Simulation summary

WC gives cristobalite-type germanium oxide [No. 92] a mean atomic volume of 14.9 Å³ per atom. Measurements on GeO2 (P42/mnm) find a volume of 9.23 Å³/atom (diffraction).
DFT-PBE predicts that KBa3Cr8As8 [No. 2] has a mean atomic volume of 21.4 Å³ per atom.